Compound	Symmetry	System	Functional	Remark	Result	experimental value
Y$_{2}$PTe	R$\bar{3}$m	(11$\bar{2}$0) face, 4.1 Å thick film	HSE	-	theoretical energy band gap 0.00 eV	-
Nb$_{2}$Se$_{3}$Te	P$\bar{6}$m2	neutral tellurium vacancy defect (Vac$_{Te}$), 36-site supercell	r2SCAN+D3(BJ)	-	N(E) within ~0.4 eV of E$_{F}$ 0.667 states/eV per atom	-
ScHCl	R$\bar{3}$m	-	r2SCAN+D3(BJ)	-	N(E) within ~0.2 eV of E$_{F}$ 0.198 states/eV per atom	-
zircon-type YbVO$_{4}$	-	(1 0 0) face, 7.0 Å thick film	r²SCAN	-	theoretical energy band gap 0.35 eV	YbVO4 (I41/amd): optical gap = 3.79 eV (at an unstated temperature, by optical absorption, on a single crystal)
V$_{2}$CrCo	P4/mmm	-	SCAN+rVV10	-	N(E) within ~0.4 eV of E$_{F}$ 0.764 states/eV per atom; spin polarisation near the Fermi level 37.60 %; maximum site-projected spin moment 1.395 Bohr magnetons	-
Pb$_{4}$S$_{2}$SeTe	Pm	neutral tellurium vacancy defect (Vac$_{Te}$), 32-site supercell	r2SCAN+rVV10	-	theoretical largest eigenvalue gap in the neighborhood of the Fermi level 0.216 eV; theoretical gap between the highest occupied and lowest unoccupied levels 0.000 eV	-
Ba$_{3}$In$_{2}$O$_{5}$Cl$_{2}$	I4/mmm	sulfur at the chlorine position (S$_{Cl}$), substituted fraction x = 1/4	r2SCAN+D3(BJ)-ATM	doubtful: the moment doesn't fit the electron count, so bands are partly filled on this k-mesh	total spin magnetic moment of the cell 0.745 Bohr magnetons; maximum site-projected spin moment 0.385 Bohr magnetons	-
W$_{4}$Mo$_{3}$	R3m	neutral tungsten vacancy defect (Vac$_{W}$) (next to 1 Mo and 7 W), 28-atom supercell, Mo-rich conditions	r2SCAN+SOC	doubtful: it includes the strain energy of another functional's geometry	E$_{f}$ 3.62 eV	-